First-principles data

Compound  Symmetry  System  Functional  Remark  Result  observed
TlFeSe2  Fdd2  -  r2SCAN+rVV10  -  volume 27.5 Å³/atom  TlFeSe2 (C2/m): volume 25.75 Å³/atom (diffraction)
NaFeF3  R-3  -  PBE  -  E_form -2.23 eV/atom  -
PbGeO3  R-3  -  r2SCAN  -  calculated smallest direct gap 3.77 eV  -
trigonal Cs₂NaLaAs₂  P3m1  -  r2SCAN  -  E_form -0.81 eV/atom  -
Fr4InCrCl8  Cmmm  -  r2SCAN+U  -  D_calc 4.42 g/cm^3; energy above the lowest-energy combination of other phases 32 meV/atom  -
K2NiF4-type Sr₂CrO₄  -  -  r2SCAN+U+rVV10  -  volume 12.9 Å³/atom  Sr2CrO4 (Pna21): volume 14.80 Å³/atom (diffraction)
elpasolite K₂NaScF₆  -  -  HSE06  -  calculated smallest direct gap 9.01 eV; D_calc 2.80 g/cm^3; energy above the lowest-energy combination of other phases 5 meV/atom  -
cubic ScPt₂Ga  Fm3̄m  no spin  r2SCAN  -  E_form -1.01 eV/atom  -
Ac2O(CN2)2  C2/c  -  PBE  -  magnetic moment 0.00 μ_B/atom  -
trigonal NaCuNiF₆  P312  -  r2SCAN+U  the magnetic order is undecided  site magnetic moment (max.) 1.77 μ_B; magnetisation μ_0M 0.42 T; lowest energy among non-FM spin configurations, referenced to FM 0.0 meV per magnetic atom  -
monoclinic Li₂P₂S₆  C2/m  -  r2SCAN  -  D_calc 2.10 g/cm^3; energy above the lowest-energy combination of other phases 16 meV/atom; cohesive energy of the solid 3.44 eV/atom  -
Li2TiF6  P42/mnm  -  the RPA on the volume (on PBEsol's orbitals)  -  RPA atomic volume 10.62 Å³/atom  volume 10.64 Å³/atom (diffraction)
BaBe2P2  I4/mmm  -  PBE  -  E_form -0.74 eV/atom  -
rhombohedral lanthanum gadolinium oxide (LaGdO₃)  R3c  -  r2SCAN  -  D_calc 7.03 g/cm^3; energy above the lowest-energy combination of other phases 38 meV/atom; cohesive energy of the solid 6.96 eV/atom  -
orthorhombic RbAuSe  Cmcm  -  r2SCAN+rVV10  -  volume 31.3 Å³/atom  volume 31.76 Å³/atom (diffraction)
Rb2LiAs7  R3  -  HSEsol  -  calculated bandgap energy 1.86 eV  -